Rh2ZrTe4 (C2/m)
functional: r2SCAN+rVV10
volume per atom: 24.5 A^3/atom

tetragonal BiPO4 (I41/a)
functional: r2SCAN meta-GGA
volume per atom: 11.8 A^3/atom
measured: BiPO4 (P21/m): volume = 13.44 Å³/atom (diffraction)